First-principles data

Formula  Space group  Functional  Remark  Volume [Å³/atom]  experiment
Li5Sc3  Cmmm  HSE06  -  21  -
MnCr3Pt12  Im-3m  LDA  -  14  -
Cs3GaF6  R-3  PBEsol  -  20  Cs3GaF6 (Fm-3m): volume 21.08 Å³/atom (diffraction)
RbKNaSb  F-43m  r2SCAN  -  34  -
ZnHg3Ge2Te8  C2  PBEsol  -  31  -
V6FeIr  Pm-3  BEEF-vdW  -  13  -
Ca2Nb2SnGe  Cmcm  PBEsol  -  23  -
Nb2VO6  C2/m  PBEsol  -  12  -
RbNaTlBi  R3m  HSE06  -  40  -
InSbS3  C2/m  r2SCAN+D3(BJ)  -  24  -
Cs2ThCl6  Fm-3m  r2SCAN  -  35  Cs2ThCl6 (P-3m1): volume 33.68 Å³/atom (diffraction)
U2SbN2  I4/mmm  LDA  -  17  volume 18.67 Å³/atom (diffraction)
Ga2NAs  R3m  PET-OMAD-S (machine-learned potential)  -  17  -
Hg2Zn3S4Se  Cm  Stillinger-Weber (force field)  -  22  -
AlGa2PAs2  C2/m  HSE06  -  18  -
Li8SnGeO8  Amm2  PBEsol  -  10  -
LiCu4Zn4  I4/mmm  SevenNet-0 (machine-learned potential)  -  13  -
Ag2In2SSe3  C2  TM  doubtful: this method may have relaxed the cell to another structure than the given one  26  -
WPt3  I4/mmm  EAM (force field)  -  16  -
SrCd2Ge2  I4/mmm  PET-OMAD-S (machine-learned potential)  -  23  volume 24.18 Å³/atom (diffraction)
Rb5AuO2Te  P4/mmm  r2SCAN  -  34  -
AgCu2Sn4  R-3m  PBEsol  -  21  -
Mg2Rh3In  P4/mmm  PBEsol  -  15  -
Co2NiCu3  P3m1  PBEsol  -  11  -
Zr3Ti2NbSn2Pb  Amm2  r2SCAN  -  21  -
Ca2PdIn  P4/mmm  PBEsol  -  24  -
RuCoNi2  R-3m  PET-OMat-S (machine-learned potential)  -  12  -
MgPdAu6  Fmmm  PBEsol  -  17  -
Zn4S3Te  I-42m  Stillinger-Weber (force field)  -  22  -
Sc2O2ClBr  Pmm2  SevenNet-0+D3(BJ) (machine-learned potential)  -  19  -
La3CSb  Pm-3m  HSE06  -  28  -
NbIr3  P63/mmc  r2SCAN+SOC  -  15  NbIr3 (Pm-3m): volume 14.75 Å³/atom (diffraction)